Computed values

Calculations on a (110)-oriented surface of indium arsenide (InAs) (13.1-Å-thick slab) with RPBE yield an ionization energy of 4.78 eV. When it is measured, the ionisation energy is 5.31 eV (single crystal, (110) face, 2.5e+15 carriers per cm³, 300 K, photoelectric emission). With rev-vdW-DF2, we obtain for a neutral Mo vacancy (next to 6 Te) in Mo2SeTe3 (P3m1) (24-atom cell) an average outward displacement of the defect's nearest neighbors of -0.086 Å and a max. displacement of host atoms of 0.096 Å. With PBE, we obtain for the point defect $\mathrm{Ni_{Pt}}$ (4-fold site) in Pt$_2$Pd$_4$GeSi$_2$ (Amm2, #38) (on 1 of 8 sublattice sites) an a-axis lattice constant of 3.584 Å, a length of lattice vector b of 11.20 Å, a c lattice constant of 6.641 Å, an average bond length at the dopant site (4 nearest neighbors) of 2.405 Å and a per-atom volume change ΔV/V$_0$ of -1.429 %. Calculations on the point defect $\mathrm{Te_{As}}$ (next to 3 Al and 1 Ga) in Ga$_2$Al$_2$PAs$_3$ (P3m1, #156) (Te doping level: 16.7%) with PBE (remark: doubtful: the moment doesn't fit the electron count, so bands are partly filled on this k-mesh) yield a total spin magnetic moment of the cell of 0.647 μ_B and a highest spin moment of any atom of 0.146 μ_B. Calculations on the point defect $\mathrm{Sn_{Al}}$ (site 2 of 3) in ordered Ga$_{0.5}$Al$_{1.5}$O$_3$ (R3, #146) (Sn doping level: 16.7%) with PBE+D3(BJ) (remark: doubtful) yield a total spin magnetic moment of the cell of 0.440 μ_B and a highest spin moment of any atom of 0.324 μ_B. Calculations on the point defect $\mathrm{P_{Si}}$ (site 1 of 2) in 4H-silicon carbide (on 1 of 16 sublattice sites) with PET-OMAD-S (machine-learned potential) yield a ΔE$_{sub}$ of 0.79 eV. Calculations on W$_2$Ta (P$\bar{3}$m1, #164) with LDA (VWN) yield a density of electronic states g(E) within roughly 0.2 eV on either side of the Fermi level of 0.443 states/eV per atom and a Fermi velocity averaged over the Fermi surface of 7.424 10⁵ m/s. Calculations on the point defect $\mathrm{Sn_{Ga}}$ in ordered In$_{0.5}$Ga$_{0.5}$N (P3m1, #156) (on 1 of 9 sublattice sites) with PBEsol yield a calculated widest band gap in the vicinity of the Fermi level of 0.217 eV and a calculated gap between the highest occupied and lowest unoccupied levels of 0.000 eV. In experiments on In0.5Ga0.5N (alloy, wurtzite, P63mc), the band gap is 1.75 eV (film, 295 K, optical absorption).